Computed values

r2SCAN+D4 gives N<sub>4</sub>S<sub>4</sub>O<sub>3</sub> (space group Fmm2, #42) an atomic volume of 16.9 Å³/atom. In experiments on N4S4O3 (P21/c), the volume is 16.30 Å³/atom (diffraction). DFT-r2SCAN predicts that YPb (space group I41/amd) has an atomic volume of 29.1 Å³/atom. DFT-r2SCAN gives V<sub>2</sub>AcCaO<sub>6</sub> (space group Imm2, #44) an atomic volume of 11.6 Å³/atom. r2SCAN+rVV10 gives KCrO2 (space group Cmcm) an atomic volume of 16.1 Å³/atom. As measured, KCrO2 (R-3m) has a volume of 11.97 Å³/atom (diffraction). r2SCAN+rVV10 predicts that AgKC<sub>2</sub> (space group P4/mmm, #123) has an atomic volume of 23.3 Å³/atom. r2SCAN+rVV10 predicts that PdSeS (space group Pc, #7) has an atomic volume of 20.6 Å³/atom. DFT-r2SCAN gives tetragonal CeCoIn5 (space group P4/mmm, No. 123) an atomic volume of 23.0 Å³/atom. Experiment gives CeCoIn5 (P4/mmm) a volume of 22.80 Å³/atom (diffraction). r2SCAN+rVV10 predicts that Bi2Ni5O12 (space group C2/m) has an atomic volume of 11.4 Å³/atom. DFT-r2SCAN predicts that Ni<sub>9</sub>Mg<sub>2</sub>La (space group R-3m, #166) has an atomic volume of 13.4 Å³/atom. DFT-r2SCAN predicts that nickel disilicide (NiSi<sub>2</sub>) (space group Fm-3m, #225) has an atomic volume of 13.0 Å³/atom. Experimentally, it has a volume of 13.17 Å³/atom (diffraction). DFT-PBE predicts that BaPbF6 (space group R-3m) has an atomic volume of 16.7 Å³/atom. Experimentally, BaPbF6 (R-3m) has a volume of 15.08 Å³/atom (diffraction). r2SCAN+rVV10 gives LaYS3 (space group Pnma) an atomic volume of 23.2 Å³/atom. DFT-r2SCAN predicts that LiPd2GaO6 (space group P-31m) has an atomic volume of 12.0 Å³/atom. r2SCAN+rVV10 gives Hf<sub>3</sub>Pt<sub>2</sub>CoSe<sub>12</sub> (space group P-31m, #162) an atomic volume of 22.4 Å³/atom. DFT-PBE gives SnIr<sub>2</sub>La<sub>4</sub>Ba (space group I4/mcm, #140) an atomic volume of 30.2 Å³/atom. DFT-r2SCAN gives BeAl2C2 (space group Pnma) an atomic volume of 10.0 Å³/atom. DFT-r2SCAN predicts that HfPaSe<sub>4</sub> (space group P2/m, #10) has an atomic volume of 29.3 Å³/atom. DFT-r2SCAN predicts that Zr2WCo3 (space group R-3m) has an atomic volume of 15.1 Å³/atom. DFT-r2SCAN predicts that TcCl<sub>2</sub>F<sub>2</sub> (space group P-42<sub>1</sub>m, #113) has an atomic volume of 18.9 Å³/atom. r2SCANh gives NbCs<sub>2</sub>SF<sub>5</sub> (space group I4mm, #107) an atomic volume of 24.4 Å³/atom. DFT-r2SCAN predicts that Ta<sub>3</sub>B<sub>4</sub>C (space group P6<sub>3</sub>/mmc, #194) has an atomic volume of 9.6 Å³/atom. r2SCAN+rVV10 gives SbAsTe2I2 (space group Cm) an atomic volume of 35.1 Å³/atom. DFT-r2SCAN gives VKOF<sub>3</sub> (space group Cmc2<sub>1</sub>, #36) an atomic volume of 14.6 Å³/atom. DFT-r2SCAN predicts that Pt<sub>3</sub>CaGe (space group P4mm, #99) has an atomic volume of 18.5 Å³/atom.